{"formula": "GaScIn2N4", "sg": "#166", "xc": "DFT-r2SCAN", "remark": "doubtful", "electron band mass [m₀]": 0.16}
{"formula": "CuRh", "sg": "#164", "case": "lattice fixed to that of RuRh", "xc": "DFT-PBEsol", "resistivity–mean free path product in the basal plane [10⁻¹⁶ Ω m²]": 6.325, "ρ0λ along c [10⁻¹⁶ Ω m²]": 8.556}
{"formula": "RbO3Cl", "sg": "R3m", "case": "on the lattice of RbO3Br", "xc": "GW (G₀W₀@PBE)", "theoretical band gap Eg [eV]": 8.80}
{"formula": "cadmium diarsenide (CdAs2)", "sg": "#98", "case": "P = 1.5 GPa", "xc": "r²SCAN+D4", "harmonic average of the effective mass of holes over crystal directions [m₀]": 0.203, "experiment": "CdAs2 (I4122) at ambient pressure: hole mass 0.346 m_e (in the basal plane, cyclotron resonance)"}
{"formula": "zinc germanium dinitride (ZnGeN2)", "sg": "#160", "xc": "DFT-PBEsol", "volume [Å³/atom]": 11.5, "experiment": "ZnGeN2 (Pna21): volume 11.40 Å³/atom (diffraction)"}
{"formula": "ScAlNAs", "sg": "P3m1", "xc": "MACE-MPA-0 (machine-learned potential)", "formation energy from the elements [eV/atom]": -1.04}
{"formula": "In4SbN3", "sg": "P-43m", "xc": "DFT-PBEsol", "K0 [GPa]": 93}
{"formula": "ZnTe", "sg": "F-43m", "xc": "PBE+SOC", "volume [Å³/atom]": 30.3, "experiment": "volume 28.22 Å³/atom (diffraction)"}